Computed values

r²SCAN predicts that the (010) face of sodium silver chloride (Na3Ag2Cl5) in Immm (film thickness 5.5 Å) has an ionization energy of 5.7 eV.

DFT-LDA gives the (100) face of PtNi6 intermetallic in C2/m (film thickness 5.0 Å) a N(E) within ~0.2 eV of EF of 1.772 states/eV per atom and a spin polarization around the Fermi energy of -73.67 %.

GGA-PBEsol gives a gold substitutional on silver (Au_{Ag}) (site 3 of 5) in Ag5CuSn2 intermetallic in Pm (x_Au = 5%) a unit-cell parameter a of 5.037 Å, a unit-cell edge length b of 4.684 Å, a cell parameter along the c axis of 5.935 Å, a mean distance between the dopant and its 12 nearest neighbours of 2.927 Å and a relative change in volume per atom of 0.049 %.

GGA-PBEsol predicts that TiRh3 in Pm-3m has a unit-cell parameter a of 3.799 Å, a ρ of 10.80 g/cm3, a ⟨dNN⟩ of 2.686 Å and an average distance from Rh to its 12 nearest neighbors of 2.686 Å. Experimentally, it has a = 3.823 Å (L1_2) and a density of 10.51 g/cm³.

PBEsol+U gives Ba2SrPbTi4O12 in Cm (remark: doubtful) an atomic volume of 12 Å^3/atom.

DFT-LDA gives an isolated sheet of tungsten sulfide (WS2) in P63/mmc (1 layer thick) a conduction band minimum below the vacuum level of 3.9 eV. In the lab, WS2 (R3m) shows an electron affinity of 3.62 eV (film, 1 layer, inverse photoemission with UPS).

GGA-PBEsol predicts that neutral interstitial hydrogen (H_{i}) in Ti2PtAu intermetallic in P4/mmm (32 atoms per supercell) has a max. displacement of host atoms of 0.110 Å.

PET-OMat-S+D3(BJ) (machine-learned potential) gives Sb substituting for Bi (next to 2 Li and 9 Na) in Na3Li3Bi2 in P-6m2 (1 in 6) a ΔE_sub of -0.4 eV.

DFT-LDA predicts that a hexagonal La2O2S(10-11) slab (film thickness 9.3 Å) (remark: doubtful: it includes the strain energy of another functional's geometry) has a surface energy of 0.8 J/m2.

RPBE gives a neutral oxygen vacancy (V_{O}) (6-fold site) in barium strontium titanium oxide (BaSrTi2O6) in R3m (30-atom cell, chemical potentials of the pure elements) (remark: doubtful: it includes the strain energy of another functional's geometry) an E_form of 5.1 eV.

RPBE predicts that an Al3As2P(100) slab in I-4m2 (film thickness 9.9 Å) has a conduction band minimum below the vacuum level of 4.4 eV.

WC predicts that a sheet of Sn4Mg3CdO8 (remark: doubtful) has a conduction band minimum below the vacuum level of 3.0 eV.